DFT results

Vashishta (force field) predicts that wurtzite InP (space group P63mc) has a Voigt–Reuss–Hill shear modulus of 31.88 GPa, a Young's modulus (Voigt–Reuss–Hill average) of 82.68 GPa, an energy relative to zinc blende of 3.97 meV atom⁻¹, a Hill-averaged Poisson ratio of 0.297, an estimated Vickers hardness (empirical correlation) of 4.814 GPa and a longitudinal acoustic velocity (polycrystalline average) of 4.853 km/s. In experiments on InP (F-43m), the shear modulus is 34.3 GPa (isotropic average of measured elastic constants), the Young's modulus is 89 GPa, the Poisson's ratio is 0.36 and the longitudinal speed of sound is 4.99 km/s. In experiments on InP (cubic, F-43m), the Knoop hardness is 430 kgf/mm². SevenNet-0 (machine-learned potential) gives ZrTaNb2N4 (space group P4/mmm) a Voigt–Reuss–Hill shear modulus of 44.71 GPa, a Young's modulus (Voigt–Reuss–Hill average) of 127.2 GPa, a C11 of 393.7 GPa, a C12 of 284.9 GPa, a C13 of 199.1 GPa and a C33 of 330.7 GPa. PET-OMAD-S (machine-learned potential) gives NaTl-type LiCd (space group Fd-3m) a Voigt–Reuss–Hill shear modulus of 17.38 GPa, a Young's modulus (Voigt–Reuss–Hill average) of 45.77 GPa, a C11 of 49.00 GPa, a C12 of 38.01 GPa, a C44 of 35.67 GPa and a Hill-averaged Poisson ratio of 0.317. PET-OMAD-S (machine-learned potential) predicts that Al3Ga2BAs6 (space group P3m1, trigonal) has a Voigt–Reuss–Hill shear modulus of 38.64 GPa, a Young's modulus (Voigt–Reuss–Hill average) of 98.65 GPa, a C11 of 124.3 GPa, a C12 of 52.96 GPa, a C13 of 36.97 GPa and a C33 of 161.0 GPa. PET-OMat-S (machine-learned potential) gives KLiZrN2 (space group P-4m2) a Voigt–Reuss–Hill shear modulus of 23.78 GPa, a Young's modulus (Voigt–Reuss–Hill average) of 62.49 GPa, a C11 of 132.2 GPa, a C12 of 57.25 GPa, a C13 of 21.37 GPa and a C33 of 74.07 GPa. PET-OMat-S (machine-learned potential) predicts that CdAuGe8 (space group Cmmm, orthorhombic) has a Voigt–Reuss–Hill shear modulus of 13.58 GPa and a Young's modulus (Voigt–Reuss–Hill average) of 37.73 GPa. r2SCAN+rVV10 predicts that thallium chloride (space group Fm-3m, cubic) has a Voigt–Reuss–Hill shear modulus of 6.65 GPa, a Young's modulus (Voigt–Reuss–Hill average) of 18.32 GPa, a C11 of 56.28 GPa, a C12 of 9.01 GPa and a C44 of 1.76 GPa. Experiment gives TlCl (Pm-3m) a shear modulus of 9 GPa and a Young's modulus of 25 GPa. PET-OMat-S (machine-learned potential) predicts that NbSiC2 (space group P3m1) has a Voigt–Reuss–Hill shear modulus of 56.52 GPa, a Young's modulus (Voigt–Reuss–Hill average) of 153.9 GPa, a C11 of 311.7 GPa, a C12 of 106.6 GPa, a C13 of 119.2 GPa and a C33 of 365.8 GPa. PET-OMAD-S (machine-learned potential) gives Cd4BeZnSe2Te4 (space group P3m1) a Voigt–Reuss–Hill shear modulus of 13.17 GPa, a Young's modulus (Voigt–Reuss–Hill average) of 36.06 GPa, a C11 of 58.94 GPa, a C12 of 38.95 GPa, a C13 of 33.12 GPa and a C33 of 89.36 GPa. PET-OMat-S (machine-learned potential) predicts that Al3GaIn2P6 (space group P3m1, trigonal) (lattice parameters set to In2GaAl3As6 values) has a Voigt–Reuss–Hill shear modulus of 36.60 GPa, a Young's modulus (Voigt–Reuss–Hill average) of 83.67 GPa, a C11 of 89.95 GPa, a C12 of 16.83 GPa, a C13 of 8.94 GPa and a C33 of 102.3 GPa. MACE-MPA-0 (machine-learned potential) predicts that AgCoCa2 (space group P4/mmm, tetragonal) has a Voigt–Reuss–Hill shear modulus of 19.99 GPa, a Young's modulus (Voigt–Reuss–Hill average) of 51.13 GPa, a C11 of 62.38 GPa, a C12 of 26.09 GPa, a C13 of 28.53 GPa and a C33 of 56.18 GPa. MACE-MPA-0 (machine-learned potential) gives TiTa2NbN4 (space group P2/m) a Voigt–Reuss–Hill shear modulus of 84.95 GPa, a Young's modulus (Voigt–Reuss–Hill average) of 232.8 GPa, a Hill-averaged Poisson ratio of 0.370, a longitudinal acoustic velocity (polycrystalline average) of 6.122 km/s, a shear sound speed (polycrystalline) of 2.781 km/s and a Debye temperature (elastic) of 425.5 K.